Simulation summary

crystal & space group & system & functional & remark & result & observed \\
\hline
Cu2WS4 & - & ultrathin sheet, +4% in-plane biaxial strain & DFT (PBEsol) & - & strain energy E_s 24.18 meV/atom; avg. in-plane σ_2D (tension > 0) 2.216 N/m & - \\
monoclinic NiZnGa4 & C2/m, No. 12 & -0.75% biaxial strain parallel to (001) & DFT-LDA & - & N(E) within ~0.2 eV of E_F 0.319 states/eV per atom & - \\
trigonal NbMoSe3S & P3m1, No. 156 & -1.5% biaxial strain parallel to (0001) & DFT-LDA & doubtful: it includes the strain energy of another functional's geometry & strain energy E_s -1.405 meV/atom & - \\
L12 Fe3Pt & Pm-3m & at 12 GPa & DFT (PBEsol) & - & minimum optical phonon frequency ω_min at the Γ point (imaginary modes negative) 149.5 cm^-1 & - \\
monoclinic TaNbP4 & Cm, No. 8 & ε_[100] = +1.5%, uniaxial & PET-OMat-S (machine-learned potential) & - & strain energy E_s 2.847 meV/atom; uniaxial stress σ (positive in tension) 3.725 GPa & - \\
beta-Cu2P2O7 & - & - & DFT (PBEsol) & - & a 6.976 Å; cell parameter along the b axis 8.131 Å; c-axis length 4.583 Å; density 4.102 g cm⁻³; mean nearest-neighbour distance 1.604 Å; lattice parameter β (conventional cell) 110.3 deg & Cu2P2O7 (C2/c): density 4.15 g/cm³ \\
Cd2Mn2SeTe3 & P3m1 & - & DFT (PBE) & - & formation energy from the elements -0.21 eV per atom & - \\
trigonal InAl2As3 & P3m1, No. 156 & ε_[0001] = +2.4%, uniaxial & DFT (PBEsol) & - & a 4.091 Å; c-axis length 10.32 Å; density 4.369 g cm⁻³; mean nearest-neighbour distance 2.505 Å; distance from indium to the closest atom in its first coordination shell 2.585 Å; d_max from In to its first coordination shell 2.664 Å & - \\
orthorhombic LiCuO & Cmme, No. 67 & - & HSE06 hybrid DFT & - & calculated lowest direct bandgap 2.496 eV & - \\
monoclinic CdZn3O4 & Cm, No. 8 & -1% biaxial strain parallel to (100) & PBE+D3 & - & calculated lowest direct bandgap 0.339 eV & CdZn3O4 (alloy, P63mc): band gap 2.46 eV (film, near-band-edge luminescence) \\
zinc blende GaN & F-43m, No. 216 & - & DFT-LDA & - & energy difference ΔE with respect to the wurtzite phase 4.30 meV/atom & - \\
rhombohedral InAlS3 & R32, No. 155 & - & PBE+D3 & - & electron effective mass m* 0.13 m₀ & - \\
cubic Ti4Co7Si6 & Im-3m, No. 229 & in the unit cell of Ti4Co7Ge6 & DFT (PBEsol) & - & mean nearest-neighbour distance 2.422 Å; average nearest-neighbor distance at the 5-coordinate Si site 2.353 Å & - \\
tetragonal Pb2TiTaO6 & P4/mmm, No. 123 & ε_[100] = +0.5%, uniaxial & DFT (PBE) & - & calculated bandgap energy 0.00 eV & - \\
orthorhombic CdPb3S2Te2 & Cmm2, No. 35 & - & SevenNet-0 (machine-learned potential) & without LO-TO splitting & highest Γ-point phonon frequency 203 cm^-1 & - \\
orthorhombic ScTaB2 & Pmn21, No. 31 & +1.5% biaxial strain parallel to (010) & DFT (PBE) & - & N(E) within ~0.2 eV of E_F 0.524 states/eV per atom & - \\
hexagonal KSrCO3F & P-6m2, No. 187 & ε_[0001] = +1.5%, uniaxial & r2SCAN meta-GGA & - & strain energy E_s 1.093 meV/atom; uniaxial stress σ (positive in tension) 1.423 GPa & - \\
trigonal Hg3SeTe2 & P3m1, No. 156 & - & DFT (PBE) & - & B_0 36 GPa & - \\
Co3Pd2Ge2Si3 & Cmmm & at 8 GPa & rev-vdW-DF2 & - & N(E) within ~0.2 eV of E_F 0.670 states/eV per atom & - \\
hexagonal Al2NI & P-6m2, No. 187 & - & rVV10 & - & formation energy from the elements -0.37 eV per atom & - \\
TaMo2 & P-3m1 & - & DFT (PBEsol) & without LO-TO splitting & highest Γ-point phonon frequency 232 cm^-1 & - \\
gamma-Ge3N4 & - & - & SevenNet-0+D3(BJ) (machine-learned potential) & - & atomic volume 10.1 Å^3/atom & - \\
rhombohedral ScFeO3 & R-3, No. 148 & in the unit cell of GaFeO3 & DFT (PBE) & - & mean nearest-neighbour distance 1.935 Å; average nearest-neighbor distance at the 6-coordinate Sc site 2.079 Å & - \\
hexagonal Mn3Ir & P63/mmc, No. 194 & +0.8% biaxial strain parallel to (11-20) & DFT (PBEsol) & - & N(E) within ~0.2 eV of E_F 1.089 states/eV per atom; strain energy E_s 2.765 meV/atom; average in-plane stress (tensile positive) 4.903 GPa & - \\
ScYSi2O7 & C2 & - & DFT-LDA & doubtful & directionally averaged hole effective mass (harmonic mean) 2.365 m₀ & - \\
orthorhombic Ti4Si3Ge & Fmmm, No. 69 & - & LAK & - & calculated bandgap energy 0.00 eV & - \\
tetragonal Ca4Sc2Mn2O11 & P4/mmm, No. 123 & - & DFT (PBE) & not the ground state & magnetic moment per atom 0.32 μB/atom & - \\
rhombohedral SnGeS2 & R-3m, No. 166 & - & SevenNet-l3i5 (machine-learned potential) & - & atomic volume 22.7 Å^3/atom & - \\
orthorhombic HfZrNb2Se8 & Pmm2, No. 25 & at a pressure of 7.5 GPa & DFT-LDA & - & atomic volume 20.3 Å^3/atom & - \\
trigonal CsRbHfF6 & P3m1, No. 156 & - & MACE-MPA-0 (machine-learned potential) & - & atomic volume 19.9 Å^3/atom & - \\
orthorhombic HfZr5Au2Ag & Fmm2, No. 42 & - & r2SCAN meta-GGA & - & d_max from Ag to its first coordination shell 3.221 Å & - \\
monoclinic Y4SbO4Cl & C2/m, No. 12 & - & DFT (PBE) & - & formation energy from the elements -2.93 eV per atom & - \\